HfIr2Sn2 in P-3m1 | a learned potential, on a structure that the potential relaxed and DFT didn't | MLIP-relaxed volume (no DFT relaxation) 19.31 Å³/atom | MLIP formation energy (MLIP-relaxed structure, no DFT relaxation) -0.548 eV per atom | ML-potential decomposition energy (negative if stable, structure relaxed by the potential and not by DFT) 114 meV/atom
BaInBi in P3m1 | a learned potential, on a structure that the potential relaxed and DFT didn't | MLIP-relaxed volume (no DFT relaxation) 36.35 Å³/atom | MLIP formation energy (MLIP-relaxed structure, no DFT relaxation) -0.686 eV per atom | ML-potential decomposition energy (negative if stable, structure relaxed by the potential and not by DFT) 70 meV/atom
Ba2C3 in C2/m | a learned potential, on a structure that the potential relaxed and DFT didn't | MLIP-relaxed volume (no DFT relaxation) 20.17 Å³/atom | MLIP formation energy (MLIP-relaxed structure, no DFT relaxation) -0.097 eV per atom | ML-potential decomposition energy (negative if stable, structure relaxed by the potential and not by DFT) 40 meV/atom
Mg3NiAs2 in P-3m1 | a learned potential, on a structure that the potential relaxed and DFT didn't | MLIP-relaxed volume (no DFT relaxation) 17.34 Å³/atom | MLIP formation energy (MLIP-relaxed structure, no DFT relaxation) -0.323 eV per atom | ML-potential decomposition energy (negative if stable, structure relaxed by the potential and not by DFT) 338 meV/atom
LiMo2N3 in P63/mmc | a learned potential, on a structure that the potential relaxed and DFT didn't | MLIP-relaxed volume (no DFT relaxation) 9.45 Å³/atom | MLIP formation energy (MLIP-relaxed structure, no DFT relaxation) -0.629 eV per atom | ML-potential decomposition energy (negative if stable, structure relaxed by the potential and not by DFT) -89 meV/atom
LuTa2O2N3 in Cmcm | a learned potential, on a structure that the potential relaxed and DFT didn't | MLIP-relaxed volume (no DFT relaxation) 13.45 Å³/atom | MLIP formation energy (MLIP-relaxed structure, no DFT relaxation) -2.126 eV per atom | ML-potential decomposition energy (negative if stable, structure relaxed by the potential and not by DFT) 55 meV/atom
LaOs2RhB2 in Cmmm | a learned potential, on a structure that the potential relaxed and DFT didn't | MLIP-relaxed volume (no DFT relaxation) 13.63 Å³/atom | MLIP formation energy (MLIP-relaxed structure, no DFT relaxation) -0.410 eV per atom | ML-potential decomposition energy (negative if stable, structure relaxed by the potential and not by DFT) 67 meV/atom
In3S4 in Cmmm | a learned potential, on a structure that the potential relaxed and DFT didn't | MLIP-relaxed volume (no DFT relaxation) 21.98 Å³/atom | MLIP formation energy (MLIP-relaxed structure, no DFT relaxation) -0.666 eV per atom | ML-potential decomposition energy (negative if stable, structure relaxed by the potential and not by DFT) 67 meV/atom; vs measured: In3S4 (Fd-3m): volume 22.02 Å³/atom (diffraction)